CrI2, atomically thin sheet by GGA-PBE -> lattice constant a 3.946 Å, lattice constant b 7.855 Å, mean nearest-neighbour (NN) spacing 2.744 Å, thickness d from the bottommost to the topmost atom 3.264 Å
CsN6W2 (Fd-3m), at 10 GPa by r²SCAN -> electronic density of states near the Fermi level (within about 0.4 eV) 0.893 states/eV per atom
Sc2Se2Te, atomically thin sheet by LDA -> calculated bandgap 0.21 eV
GaInS2Te (Imm2) by PET-MAD-S 1.6 (machine-learned potential) -> volume 28.8 A^3/atom
C4GeSi3 (P3m1), at 20 GPa by GGA-PBE -> ΔV/V_0 -8.383 %
L12 Ni3Pt (Pm-3m) by AM05 -> magnetic moment per atom 0.58 μB per atom [experiment: saturation moment per atom = 0.415 μB (Cu3Au type, 0 K, ordered state)]
B2FePd (I-4m2) by PET-OMat-S (machine-learned potential) -> c44 102.8 GPa
Sn4Ge7Si (P3m1) by PET-OMAD-S (machine-learned potential) (remark: without LO-TO splitting) -> highest-frequency Γ mode without LO–TO splitting 350 cm^-1
Li3Nb2O9Ta (Cm) by GGA-PBEsol (remark: doubtful) -> CBM effective mass 1.06 m0
Ba3O9SrTa2 (P-3m1) by SevenNet-0 (machine-learned potential) -> volume 16.1 A^3/atom [experiment: Ba3O9SrTa2 (P63/mmc): volume = 16.34 Å³/atom (diffraction)]
Au2AgCu (Fm-3m) by WC -> electronic density of states near the Fermi level (within about 0.2 eV) 0.278 states/eV per atom, mean Fermi velocity ⟨v_F⟩ 12.51 10⁵ m/s
C2HfW (P4/mmm), on the lattice of HfTiC2 by PET-OMAD-S (machine-learned potential) -> G_H 147.5 GPa, Young's modulus (Voigt–Reuss–Hill average) 377.5 GPa, c11 481.2 GPa, c12 241.0 GPa, c13 131.5 GPa, c33 596.3 GPa
Sn2PtS3Se3 (Cm), +1.6% biaxial strain in the (001) plane by r²SCAN -> calculated bandgap 1.05 eV
LiF (Fm-3m), +1.6% uniaxial strain along [001] by LDA -> hole effective mass (harmonic mean over directions) 2.307 m0, strain energy E_s 0.520 meV atom⁻¹, stress along the uniaxial loading direction (positive for tension) 2.033 GPa
InGa3Se3S (P3m1), at 3 GPa by PBE+D3(BJ) (remark: without LO-TO splitting) -> highest-frequency Γ mode without LO–TO splitting 330 cm^-1
cubic HfO2 (Fm-3m), at 4 GPa by PET-OMat-S (machine-learned potential) -> volume 10.7 A^3/atom [experiment: HfO2 (Fm-3m) at ambient pressure: volume = 11.15 Å³/atom (diffraction)]
AgCl6Cs2Y (Fm-3m), -1% biaxial strain in the (001) plane by GGA-PBEsol -> ρ_calc 3.840 g/cm³, mean nearest-neighbour (NN) spacing 2.823 Å, minimum first-shell distance around Cl 2.595 Å, longest center-to-vertex distance in the Cl coordination polyhedron 2.728 Å, lattice strain Δd/d_0 of the (001) planes 1.010 %
Si7C6Ge (Imm2), +1.6% uniaxial strain along [001] by PET-OMat-S (machine-learned potential) -> strain energy E_s 2.337 meV atom⁻¹, stress along the uniaxial loading direction (positive for tension) 4.195 GPa
cubic O3SrTi (Pm-3m), -1% uniaxial strain along [001] by AM05 -> calculated bandgap 1.78 eV [experiment: unstrained O3SrTi (cubic perovskite, Pm-3m): band gap = 3.3 eV (indirect, approximate)]
Fe2Sb (P4/nmm) by r²SCAN -> ρ_calc 7.949 g/cm³, mean nearest-neighbour (NN) spacing 2.550 Å, lattice constant a 4.020 Å, c-axis length 6.035 Å, mean first-shell distance ⟨R⟩ for the Fe site 2.677 Å
Pt3SSe5 (P3m1) by optB88-vdW -> volume 21.3 A^3/atom
N2NbTa (P3m1) by PET-OMat-S (machine-learned potential) -> lowest q = 0 optical phonon frequency ν_opt (minus sign if imaginary) 85.29 cm^-1
FeNiSi2 (Pmn21), -4.5% biaxial strain in the (001) plane by GGA-PBEsol -> lattice constant a 2.797 Å, lattice constant b 5.059 Å, c-axis length 6.226 Å, ρ_calc 6.434 g/cm³, mean nearest-neighbour (NN) spacing 2.237 Å, minimum first-shell distance around Si 2.223 Å
GeN2Zn (P21/c), +2% uniaxial strain along [100] by GGA-PBE -> hole effective mass (harmonic mean over directions) 0.543 m0, strain energy E_s 2.646 meV atom⁻¹, stress along the uniaxial loading direction (positive for tension) 3.543 GPa